Calculated properties

spinel CdGa2O4 by MS1 → computed band-gap energy 2.0 eV [expt.: band gap = 3.5 eV (powder, diffuse reflectance)]
CoPd3 (P4/mmm), +2% biaxial strain in the (001) plane, other dimensions held by DFT (PBEsol) → ⟨dNN⟩ 2.639 Å, shortest Co nearest-neighbour distance 2.602 Å, distance from Co to its farthest first-shell neighbor 2.750 Å
CsCuCdTe2 (Cmme) by DFT (PBEsol) → computed minimum vertical band gap 1.903 eV
Cu2Bi2O2SSe (P4mm), -1.2% uniaxial strain along [001] by r²SCAN+D3(BJ) → average transverse strain 0.351 %
Si2CN4 (Aea2), +1.2% strain applied along the [100] axis by r2SCAN meta-GGA → energy relative to the unstrained structure 0.852 meV/atom, σ_uniaxial (tensile > 0) 1.732 GPa
ThOsH6 (R-3m) by r2SCAN meta-GGA → static relative permittivity 47
ordered Ti1.5Hf0.5Cu (P4/mmm) by PET-OMat-S (machine-learned potential) → elastic stiffness constant C44 72.83 GPa, VRH Poisson's ratio 0.330, vL (polycrystal) 4.730 km s⁻¹, transverse elastic wave velocity in the polycrystal 2.382 km s⁻¹, Debye temperature ΘD from the average sound velocity 313.8 K
BaAlAgGe2 (I-4m2), lattice parameters set to BaMgAgGe2 values by HISS+SOC → computed band-gap energy 0.0 eV
ScNi2Si2 (I4/mmm) by SevenNet-0 (machine-learned potential) → cell volume per atom 14 Å^3/atom
Pd4S (P-421c), +2% [110] uniaxial strain, lateral dimensions fixed by TASK → N(E) within ~0.2 eV of EF 0.497 states/eV per atom
SrAl2C2 (P-3m1) by DFT-LDA (remark: doubtful: it includes the strain energy of another functional's geometry) → ΔHf -0.2 eV per atom
Cd3Ga3Te2SeI3 (P31m) by PET-OMat-S+D3(BJ) (machine-learned potential) → ΔHf -0.5 eV per atom
W2MoC3 (Cm) by r2SCAN meta-GGA → cell volume per atom 10 Å^3/atom
La2PdSi3 (Pmm2), biaxially strained by +3% in the (001) plane by DFT (PBEsol) → lowest zone-center optical phonon frequency (negative if imaginary) 83.30 1/cm
ordered HgSe0.25Te0.75 (I-42m), lattice parameters set to Cd4SeTe3 values by PET-OMAD-S (machine-learned potential) (remark: without LO-TO splitting) → highest phonon wavenumber at q = 0 (without LO–TO splitting) 161 1/cm
Nb2WAlC2 (P63mc) by rev-vdW-DF2 → cell volume per atom 13 Å^3/atom
iridarsenite (IrAs2) by PET-OMat-S (machine-learned potential) → Tr(κL)/3 at 300 K 26.83 W m-1 K-1, Tr(κL)/3 at 300 K with zero isotopic mass variance 26.94 W m-1 K-1
Ti6Co4CuAg (I4/mmm) by PBEsol+SOC → total magnetic moment per atom 0.3 μ_B/atom
ZnAlSbTe (R3m) by TPSSh → computed minimum vertical band gap 1.890 eV
Ga3NSb2 (F222) by r²SCAN+D4+SOC → computed band-gap energy 0.0 eV
ScHf4Ti (Amm2), biaxially strained by +1.2% in the (100) plane by HSE06 hybrid DFT → N(E) within ~0.2 eV of EF 0.508 states/eV per atom, energy relative to the unstrained structure 4.178 meV/atom, mean biaxial stress (tension positive) 2.433 GPa
Na3Ta2NbO9 (Cmmm) by SevenNet-l3i5 (machine-learned potential) → VRH shear modulus G 100.1 GPa, Young's modulus E in the Hill approximation 255.2 GPa, VRH Poisson's ratio 0.275, vL (polycrystal) 7.446 km s⁻¹, transverse elastic wave velocity in the polycrystal 4.150 km s⁻¹, Debye temperature ΘD from the average sound velocity 589.4 K
LiAuH2 (R-3m), -3% [11-20] uniaxial strain, lateral dimensions fixed by MACE-MPA-0 (machine-learned potential) → energy relative to the unstrained structure 1.180 meV/atom, σ_uniaxial (tensile > 0) -1.162 GPa
tetragonal MgF2, relaxed from the Pnnm structure by DFT (PBEsol) → lowest zone-center optical phonon frequency (negative if imaginary) 83.31 1/cm, Tr(κL)/3 at 300 K 20.18 W m-1 K-1, basal-plane (⊥ c) lattice thermal conductivity at T = 300 K 16.76 W m-1 K-1, c-axis component of the lattice thermal conductivity tensor at 300 K 27.02 W m-1 K-1, Tr(κL)/3 at 300 K with zero isotopic mass variance 20.46 W m-1 K-1 [expt.: thermal conductivity = 14.6 W/(m K) (329 K), thermal conductivity = 21 W/(m K) (single crystal, in the basal plane), thermal conductivity = 0.21 W/(cm K) (single crystal, along c, at 273 or 293 K)]
K5CuO4 (C2/m) by HSE12s → computed minimum vertical band gap 2.896 eV
Hf2TiC3 (I4/mmm) by DFT (PBEsol) → bulk modulus 249 GPa
Mo4IrPt3 (Amm2) by vdW-DF-cx (remark: doubtful: it includes the strain energy of another functional's geometry) → ΔHf -0.4 eV per atom
MgNi2Al (Fm-3m) by HSE06 hybrid DFT → computed band-gap energy 0.0 eV
ordered In0.2Al0.8Sb0.2As0.8 (R3m), biaxially strained by +1% in the (11-20) plane by HSEsol+SOC → computed minimum vertical band gap 1.058 eV, energy relative to the unstrained structure 2.225 meV/atom, mean biaxial stress (tension positive) 1.428 GPa
Pd2PtSn (P4/mmm) by HSE06 hybrid DFT → Debye temperature ΘD from the average sound velocity 296.9 K
ordered W0.375Mo0.625 (C2) by r2SCAN meta-GGA → crystallographic density Dx 13.60 g/cc, ⟨dNN⟩ 2.731 Å, lattice parameter a 5.469 Å, b 8.938 Å, lattice parameter c 5.465 Å, β angle of the conventional unit cell 109.5 degrees
kesterite Cu2ZnSnS4, +3% strain applied along the [001] axis by r2SCAN meta-GGA (remark: without LO-TO splitting) → highest phonon wavenumber at q = 0 (without LO–TO splitting) 342 1/cm [expt.: unstrained Cu2ZnSnS4 (I-4): highest zone-centre phonon = 352 cm⁻¹ (single crystal, polarised Raman scattering)]